Calculated properties

We ran strained cells' levels (r2SCAN, without spin-orbit coupling) on Sr4SeS3 (C2/m) and found that its hole deformation potential is 2.4 eV.

When Zr3Ni4As4 (Pm) is calculated with Meep, on r2SCAN, the WGP ER (λ = 248 nm) is 33.5 dB and the 248 nm transmittance as a wire-grid polarizer is 44 %.

We ran r²SCAN on delafossite CuAlO2 (R-3m) and found that its formation energy from the elements is -2.3 eV per atom.

We ran r²SCAN on Pd3CuGa4 (R3) and found that its λep⟨(ħω)²⟩ is 53 meV² and its logarithmic moment ω_log of the Eliashberg spectral function at the r2SCAN level is 12.8 meV.

We ran r2SCAN+rVV10 on kermesite (Sb2OS2) and found that its rigidity modulus is 20 GPa and its elastic modulus (E) is 47 GPa.

When Na2MgGeTe4 (I-42m) is calculated with r2SCAN's bands fitted to HSE06's (with spin-orbit coupling), the bandgap of the input band structure (HSE06 with SOC) is 0.83 eV.

We ran r2SCAN+rVV10, from the Fermi surface on NaPb4S5 (Immm) and found that its mean intraband plasma frequency is 2.49 eV.

We ran Boltzmann equation in r2SCAN+U on ordered Ba0.75Sr0.25Y2CuO5 (Pm) and found that its κC/(κP + κC) at T = 300 K (r2SCAN+U phonon BTE) is 40.58 % and its mean fractional phonon linewidth ⟨Γ/ω⟩ at T = 300 K from r²SCAN+U is 4.3 %.

When a (113)-oriented Ta5W3 surface (P4/mmm) is calculated with r2SCAN+rVV10, the specific surface energy is 3.6 J m⁻².

When BaAs2 (Pc) is calculated with HSE, the computed Eg (direct) is 0.85 eV.

We ran r²SCAN on Cs2HfTe3O12 (R-3m) and found that its crystal density is 6.13 g cm⁻³, its formation energy with respect to competing phases is -105 meV per atom and its cohesive energy (E_coh) is 4.50 eV per atom.

We ran r²SCAN on a (114)-oriented Sc2GaSn3 surface (I4_1/amd) and found that its specific surface energy is 0.9 J m⁻².

We ran GGA-PBEsol on V8Sn (R-3) and found that its rigidity modulus is 54 GPa and its elastic modulus (E) is 147 GPa.

We ran r2SCAN+rVV10 on KCuZnTe2 (I-4m2) and found that its crystal density is 5.30 g cm⁻³, its formation energy with respect to competing phases is 32 meV per atom and its cohesive energy (E_coh) is 2.97 eV per atom. As measured, KCuZnTe2 (tetragonal, I4/mmm) has a density of 5.172 g/cm³ (calculated from X-ray cell).

We ran r2SCAN+rVV10 on TeSeBr (P-1) and found that its rigidity modulus is 8 GPa and its elastic modulus (E) is 20 GPa.

When Mg2NiTa2O8 (C2/c) is calculated with r2SCAN+U (remark: without LO-TO splitting), the top zone-centre optical mode is 865 cm-1.

We ran GW (G0W0@r2SCAN) on Sb2Se2S (R-3m) (start: r²SCAN) and found that its computed energy band gap is 0.6 eV. Experimentally, Sb2Se2S (alloy, Pnma) has a band gap of 1.25 eV (nanostructure, optical absorption).

We ran r2SCAN0 on B-type Dy2O3 and found that its volume per atom is 14 Å³ per atom. Measurements on Dy2O3 (Ia-3) find a volume of 15.01 Å³/atom (diffraction).

We ran r²SCAN on AgZnGaTe3 (Cm) and found that its lattice thermal conductivity along the most conductive direction at 300 K (BTE, r2SCAN) is 3.49 W/m-K.

When Ga4GeSb2Te (I-42m) is calculated with r2SCAN, of the electrons alone, at long wavelengths, the n_max − n_min is 0.026 and the optical refractive index is 3.852.

When HfBiH (P-6m2) is calculated with optB86b-vdW, the volume per atom is 17 Å³ per atom.

When Y2InGe2 (P4/mbm) is calculated with r²SCAN, the compression modulus is 74 GPa.

When KLiSO4 (Pna2_1) (compare: mixture) is calculated with LDA against the same mixture relaxed again, the formation energy with respect to competing phases (LDA) is -3 meV per atom.

When a (010)-oriented Be2PN3 surface (Cmc2_1) is calculated with r²SCAN, the specific surface energy is 1.9 J m⁻².